First-principles data

Y3RhZn2 [P4/mmm]
functional: r2SCAN+D3(BJ)-ATM
atomic volume: 21.4 Å³ per atom

La2CoGe [R3m]
functional: AM05
density of electronic states g(E) within roughly 0.2 eV on either side of the Fermi level: 0.973 states/eV per atom
avg. Fermi velocity vF: 2.014 10⁵ m/s

KHgSb [#194]
functional: PET-OMAD-S+D3(BJ) (machine-learned potential)
atomic volume: 30.8 Å³ per atom

Ru3Rh2Pt [#156]
functional: r²SCAN
theoretical band-gap energy: 0.00 eV

TaSi5Mo2Ru4 [#139]
functional: rMS-RPBEl
formation energy per atom: -0.45 eV per atom

CdZn3SeTe3 [#160]
functional: r²SCAN
formation energy per atom: -0.62 eV per atom

Ti2PtNiGe2 [#160]
functional: PBEsol
atomic volume: 16.0 Å³ per atom

La2CoRh2Ni [#12], uniaxial [010] strain of +1.6%
functional: PBEsol
remark: without LO-TO splitting
highest phonon wavenumber at q = 0 (without LO–TO splitting): 247 cm⁻¹

Ni4Mg3In5 [#215]
functional: SOGGA
theoretical band-gap energy: 0.00 eV

AgCuCdSnSe2S2 [#1]
functional: PET-OMat-S (machine-learned potential)
polycrystalline transverse sound velocity: 1.844 km/s
Debye temperature derived from elastic moduli: 210.6 K

ScGeTe3 [#162]
functional: r2SCAN+D3(BJ)
atomic volume: 31.1 Å³ per atom

BiSeI [Cmc21]
functional: rVV10
theoretical band-gap energy: 1.31 eV
experimental value: BiSeI (Pnma): band gap = 1.31 eV (single crystal, optical measurement)

Si3Ge2Sn [I-4m2], +1.2% uniaxial strain along [001]
functional: LDA
strain energy: 0.942 meV atom⁻¹
uniaxial stress (+ tensile, − compressive): 1.168 GPa

Cu2AlGaSTe3 [P1]
functional: PBEsol
bulk modulus: 63 GPa

Mg4S2SeTe [#12]
functional: AM05
remark: doubtful
hole effective mass (harmonic mean over directions): 0.338 m₀

Ba4Se2STe [Pmmm]
functional: PBEsol
static dielectric constant ε0: 15.1

GaAlNP [P3m1], at 1.5 GPa
functional: r²SCAN
volumetric change: -1.308 %

W3Ta8Mo [#71]
functional: rev-vdW-DF2
remark: doubtful: it includes the strain energy of another functional's geometry
mixing enthalpy with respect to Fm-3m WMo3 and Fm-3m WTa3: -45.92 meV atom⁻¹

HfZrTiTeS5 [#1]
functional: HSE06+D3(BJ)
remark: doubtful
electron band mass: 0.52 m₀

Mg4AuAl [#97]
functional: PBEsol
density of electronic states g(E) within roughly 0.2 eV on either side of the Fermi level: 0.396 states/eV per atom
direction-averaged ωp: 6.525 eV
unscreened plasma energy in the basal plane: 6.458 eV
unscreened plasma frequency along c: 6.658 eV
orientationally averaged ρλ figure of merit: 10.72 10⁻¹⁶ Ω m²
basal-plane ρλ: 10.77 10⁻¹⁶ Ω m²

KLiS [#187]
functional: r2SCAN+D3(BJ)
atomic volume: 22.3 Å³ per atom

C15 TaV2, uniaxial [110] strain of -3%
functional: HSE06
density of electronic states g(E) within roughly 0.2 eV on either side of the Fermi level: 0.941 states/eV per atom
uniaxial stress (+ tensile, − compressive): -2.210 GPa

BaMgSe2 [#63]
functional: SOGGA
theoretical minimum direct energy gap: 1.857 eV

Ti4IrAu [#123]
functional: PBEsol
atomic volume: 15.8 Å³ per atom